Simulation summary

Formula  Space group  Case  Theory  Average volume per atom [Å^3/atom]  observed
Ta2AsP  No. 44  -2% (001) biaxial strain  r²SCAN  16.2  -
Al2PBi  No. 156  +0.8% (11-20) biaxial strain  GGA-PBEsol  26.0  -
HfGeSi4N8  I-4  -4.5% biaxial strain in the (001) plane  PET-MAD-S 1.6 (machine-learned potential)  10.4  -
Li4CoCuIn2  No. 160  -0.75% (11-20) biaxial strain  GGA-PBEsol  14.5  -
Cd4SeTe3  No. 1  42% unlike-species pairs, Cm ordering  bond-order (force field)  32.3  -
titanium monosilicide (TiSi)  No. 65  -  r²SCAN  14.4  -
YAl3N4  No. 221  -  DFT-LDA  10.1  -
TeTiO4  Cmmm  -  GGA-PBEsol  12.2  -
K2TaNbO6  No. 6  -  GGA-PBEsol  12.7  -
AlBN2  No. 38  pressure: 6 GPa  PBE+D3(BJ)  9.6  -
PbSnS2  No. 25  -  r²SCAN  26.1  -
Al6SiGe  No. 187  uniaxial strain ε = +3% along [1-100]  PET-OMAD-S (machine-learned potential)  16.2  -
TaNb3Se6  No. 6  +1% (001) biaxial strain  PET-OMat-S (machine-learned potential)  21.0  -
carborundum (SiC)  No. 166  uniaxial strain ε = -0.8% along [11-20]  GGA-PBE  11.0  unstrained SiC (R3m): volume 10.36 Å³/atom (diffraction)
boron nitride (BN)  No. 187  +1.5% (0001) biaxial strain  r2SCAN+rVV10  9.0  unstrained BN (F-43m): volume 5.91 Å³/atom (diffraction)
RuIr2Co3  No. 156  -  GGA-PBE  12.8  -